## InSb3S2Te4 in Pm
SevenNet-0+D3(BJ) (machine-learned potential) results
volume: 28.4 Å³/atom

## 15R-ZnS in R3m, +2.25% shear strain between [1-100] and [11-20]
DFT-r2SCAN results
hole mass (harmonic mean over directions): 0.505 m_e
energy relative to the unstrained cell: 1.057 meV/atom
shear stress: 0.781 GPa
observed: unstrained ZnS (phase not stated): hole mass 0.58 m_e (300 K, zincblende and wurtzite not distinguished)

## Ba3Cu intermetallic in Cmmm, No. 65
DFT-PBEsol results
formation energy: 0.10 eV/atom

## FeS5Ta2Te in Cm, No. 8
DFT (LDA) results
density of states within about 0.2 eV of the Fermi level: 0.501 states/eV per atom
spin polarisation near the Fermi level: -67.05 %
largest spin moment on one atom: 2.160 μB

## As2Se5Sn2 in P-3m1, No. 164, P-3m1 order with 0% unlike pairs
DFT-PBEsol results
density of states within about 0.4 eV of the Fermi level: 0.409 states/eV per atom

## Au2GeS4Zn in Pmn21, No. 31
PET-OMAD-S (machine-learned potential) results
shear modulus (Hill average): 18.70 GPa
Young's modulus (Hill average): 48.57 GPa
Poisson's ratio (Hill average): 0.299
longitudinal speed of sound in a polycrystal: 3.137 km/s
transverse speed of sound in a polycrystal: 1.681 km/s
elastic Debye temperature: 203.5 K

## AlInPSb in P-4m2, No. 115
TASK results
calculated band gap: 1.09 eV

## Fe3Co3Ni intermetallic in I4mm, No. 107, +2.4% biaxial strain in the (110) plane
DFT-r2SCAN results
spin polarisation near the Fermi level: -60.93 %
largest spin moment on one atom: 2.921 μB
energy relative to the unstrained cell: 2.542 meV/atom
mean in-plane stress, positive in tension: 1.411 GPa

## Hg3ZnTe4 in Amm2
PET-MAD-S 1.6 (machine-learned potential) results
volume: 33.7 Å³/atom

## AlAsGaP in Pmm2, No. 25
evGW@r²SCAN results
calculated band gap: 2.03 eV

## C10H8Br2Fe in P21, No. 4
HSE06+D3(BJ) results
remark: without LO-TO splitting
highest zone-center phonon frequency: 3283 cm-1
observed: highest zone-centre phonon 3110 cm⁻¹ (powder, 295 K, FTIR in KBr pellet)

## Rh3PtCu3 intermetallic in R3m, No. 160
DFT-PBEsol results
formation energy: 0.05 eV/atom